Computed values

With r2SCAN, we obtain for MgPd4Ag4 [I4/mmm] (-1.5% biaxial strain in the (110) plane) an atomic volume of 16 A^3/atom. With r2SCAN, we obtain for CdIn$_5$Zn$_2$ [#139] an atomic volume of 23 A^3/atom. Calculations on Cs3RbLi2BiAs [P3m1] with r2SCAN yield an atomic volume of 41 A^3/atom. Calculations on ordered Ge$_{6.5}$Si$_{0.5}$C [#8] (-2% uniaxial deformation along [001]) with HSE06 yield an atomic volume of 19 A^3/atom. With EAM (force field), we obtain for C14 TaCo$_2$ (+1.5% uniaxial deformation along [11$\bar{2}$0]) an atomic volume of 13 A^3/atom. As measured, unstrained TaCo2 (Fd-3m) has a volume of 12.59 Å³/atom (diffraction). With r2SCAN+rVV10, we obtain for C$_{17}$Fe$_5$PtO$_{16}$ [#2] an atomic volume of 14 A^3/atom. With PBEsol, we obtain for Ge$_5$Si$_4$C$_3$ [#6] an atomic volume of 16 A^3/atom. With HSE06, we obtain for Zn$_3$SnHg$_2$S$_6$ [#1] (-2.4% uniaxial deformation along [100]) an atomic volume of 24 A^3/atom. With r2SCAN, we obtain for Ti3Si4C7 [R3m] (at 1.5 GPa) an atomic volume of 11 A^3/atom. Calculations on Mn4Pd8MgZnBi2 [C2/m] with PBEsol yield an atomic volume of 16 A^3/atom. With r2SCAN, we obtain for ZrW3CrN5 [R3m] an atomic volume of 10 A^3/atom. With vdW-DF-cx, we obtain for TaSTe [#216] an atomic volume of 24 A^3/atom. Calculations on C$_{46}$H$_{26}$Br$_6$N$_8$O$_{12}$ [#2] (2 GPa) with rVV10 yield an atomic volume of 10 A^3/atom. Calculations on K$_2$PuCl$_6$ [#164] with HISS yield an atomic volume of 30 A^3/atom. When K2PuCl6 (C2/m) is measured, the volume is 31.14 Å³/atom (diffraction). Calculations on Au$_3$GeS$_4$ [#31] with r2SCAN yield an atomic volume of 22 A^3/atom. Calculations on Li$_2$CuSbS$_4$ [#7] (under biaxial strain of -1% in the (001) plane) with CHGNet 0.3.0 (machine-learned potential) yield an atomic volume of 21 A^3/atom. Calculations on Ir$_2$AgZn$_5$ [#139] with r2SCAN yield an atomic volume of 14 A^3/atom. Calculations on Ti$_5$Ir [#65] with PBEsol yield an atomic volume of 16 A^3/atom. Calculations on W$_2$VS$_5$Te [#156] with r2SCAN+D3(BJ) yield an atomic volume of 19 A^3/atom. Calculations on W$_3$In [#123] with PBEsol yield an atomic volume of 17 A^3/atom. With SevenNet-0 (machine-learned potential), we obtain for MoNi7 [Fm-3m] an atomic volume of 11 A^3/atom. With r2SCAN+D3(BJ), we obtain for C$_7$H$_9$NO$_6$S [#2] (1 GPa) an atomic volume of 9 A^3/atom. In the lab, C7H9NO6S (P-1) at ambient pressure shows a volume of 9.66 Å³/atom (293 K, diffraction). Calculations on C14H8S6 [P21/c] (at 2 GPa) with HSE06+D3(BJ) yield an atomic volume of 11 A^3/atom. As measured, C14H8S6 (P21/c) at ambient pressure has a volume of 13.42 Å³/atom (298 K, diffraction). With PET-MAD-S 1.6 (machine-learned potential), we obtain for Sn$_3$Zn$_2$CdSe$_3$Te$_3$ [#157] an atomic volume of 30 A^3/atom.